Experimentally, BaGd2ZnO5 (Pnma) has a = 12.497, b = 5.776, c = 7.16 Å (diffraction, on the paper's own axes). Calculations on BaGd2ZnO5 (Pnma) with HSEsol yield a length of lattice vector a of 12.352 Å, a lattice parameter b of 5.709 Å and a lattice parameter c of 7.089 Å.
As measured, BaCuTeF (P4/nmm) has a = 4.43, c = 9.371 Å (cell quoted from ICSD entry 245624). Calculations on BaCuTeF (P4/nmm) with optB88-vdW yield a length of lattice vector a of 4.447 Å and a lattice parameter c of 9.325 Å.
In experiments on CsGdHgSe3 (Cmcm), a = 4.276, b = 15.877, c = 11.114 Å (153 K, diffraction, on the paper's own axes). With r2SCAN+rVV10, we obtain for CsGdHgSe3 (Cmcm) a length of lattice vector a of 4.270 Å, a lattice parameter b of 15.812 Å and a lattice parameter c of 11.096 Å.
In experiments on GdFeO3 (Pnma), a = 5.596, b = 7.656, c = 5.335 Å (powder XRD, on the paper's own axes). Calculations on GdFeO3 (Pnma) with GGA-PBE yield a length of lattice vector a of 5.678 Å, a lattice parameter b of 7.693 Å and a lattice parameter c of 5.351 Å.
As measured, BaNd2CuO5 (P4/mbm) has a = 6.703, c = 5.819 Å (diffraction). Calculations on brown phase BaNd2CuO5 with GGA-PBEsol yield a length of lattice vector a of 6.670 Å and a lattice parameter c of 5.785 Å.
Experimentally, Li2S (Fm-3m) has a = 5.72 Å (cF12). Calculations on antifluorite Li2S (Fm-3m) with r2SCANh yield a length of lattice vector a of 5.684 Å.
Experiment gives KNb3O8 (Cmcm) a = 3.799, b = 21.16, c = 8.903 Å (diffraction, on the paper's own axes). With revTPSS, we obtain for potassium triniobate (Cmcm) a length of lattice vector a of 3.827 Å, a lattice parameter b of 21.571 Å and a lattice parameter c of 8.983 Å.
Measurements on LiAl(PO4)(OH) (P-1) find a = 5.18, b = 7.15, c = 5.04 Å (triclinic montebrasite, structure determination from earlier work, on the paper's own axes). With revPBE+D3, we obtain for LiAl(PO4)(OH) (P-1) a length of lattice vector a of 5.026 Å, a lattice parameter b of 5.214 Å, a lattice parameter c of 7.024 Å, a unit-cell parameter α of 106.51 deg, a β angle of 109.13 deg and a unit cell angle ∠(a, b) of 98.22 deg.
In experiments on RuO2 (Pa-3), a = 4.859 Å (time-of-flight neutron powder diffraction). Calculations on RuO2 (Pa-3) with revPBE yield a length of lattice vector a of 4.899 Å.
In the lab, CsCl (Pm-3m) shows a = 4.118 Å (CsCl type). With GGA-PBEsol, we obtain for α-caesium chloride (Pm-3m) a length of lattice vector a of 4.069 Å.
Measurements on Ag2PdO2 (Immm) find a = 3.008, b = 4.555, c = 9.898 Å (diffraction, on the paper's own axes). Calculations on Ag2PdO2 (Immm) with revPBE+D3 yield a length of lattice vector a of 2.981 Å, a lattice parameter b of 4.565 Å and a lattice parameter c of 9.888 Å.
Calculations on LaAl (Cmcm) with revPBE+D3 yield a length of lattice vector a of 9.349 Å, a lattice parameter b of 7.631 Å and a lattice parameter c of 5.617 Å.
In the lab, TlCl (Pm-3m) shows a = 3.834 Å (CsCl type, 298 K). Calculations on B2 thallium monochloride with SCAN yield a length of lattice vector a of 3.819 Å.
In the lab, FeCr2O4 (Fd-3m) shows a = 8.378 Å (powder). With HSE06+D3, we obtain for spinel ferrous chromite (remark: D3 may have made this false) a length of lattice vector a of 8.312 Å.
Measurements on Pb4Ga4GeS12 (P-421c) find a = 12.673, c = 6.128 Å. Calculations on Pb4Ga4GeS12 (P-421c) with SCAN yield a length of lattice vector a of 12.781 Å and a lattice parameter c of 6.173 Å.
With SCAN, we obtain for TlInP2Se6 (P-1) a length of lattice vector a of 6.516 Å, a lattice parameter b of 7.781 Å, a lattice parameter c of 12.217 Å, a unit-cell parameter α of 101.22 deg, a β angle of 93.57 deg and a unit cell angle ∠(a, b) of 112.21 deg.
Experiment gives Li2PbGeS4 (I-42m) a = 6.522, c = 7.76 Å. With r2SCAN+D3, we obtain for Li2PbGeS4 (I-42m) a length of lattice vector a of 6.491 Å and a lattice parameter c of 7.770 Å.
When MgTa2O6 (P42/mnm) is measured, a = 4.719, c = 9.2 Å (tri-rutile, powder, diffraction). With BLYP, we obtain for magnesium ditantalate (P42/mnm) a length of lattice vector a of 4.811 Å and a lattice parameter c of 9.316 Å.
Measurements on CuRh2S4 (Fd-3m) find a = 9.88 Å (cuprorhodisite). Calculations on spinel CuRh2S4 with LAK yield a length of lattice vector a of 9.980 Å.
Experiment gives Rb2SnBr6 (Fm-3m) a = 10.6 Å (J1_1 (K2PtCl6 type), diffraction). With HSEsol, we obtain for vacancy-ordered double perovskite rubidium hexabromostannate(IV) a length of lattice vector a of 10.638 Å.
In experiments on YPd3 (Pm-3m), a = 4.076 Å (ordered Cu3Au type). Calculations on L12 YPd3 (Pm-3m) with revTPSS yield a length of lattice vector a of 4.065 Å.
When LuSi (Cmcm) is measured, a = 4.15, c = 3.75 Å (on the paper's own axes). Calculations on lutetium monosilicide (Cmcm) with BLYP yield a length of lattice vector a of 4.213 Å, a lattice parameter b of 10.397 Å and a lattice parameter c of 3.810 Å.
When BiSCl (Pnma) is measured, a = 7.751, b = 3.995, c = 9.992 Å (diffraction, on the paper's own axes). Calculations on demicheleite-(Cl) (BiSCl) (Pnma) with r2SCAN+rVV10 yield a length of lattice vector a of 7.815 Å, a lattice parameter b of 3.990 Å and a lattice parameter c of 9.898 Å.
When CaSnO3 (Pnma) is measured, a = 3.93 Å (perovskite, cubic perovskite cell, on the paper's own axes). With RPBE, we obtain for orthorhombic calcium metastannate a length of lattice vector a of 5.797 Å, a lattice parameter b of 8.073 Å and a lattice parameter c of 5.630 Å.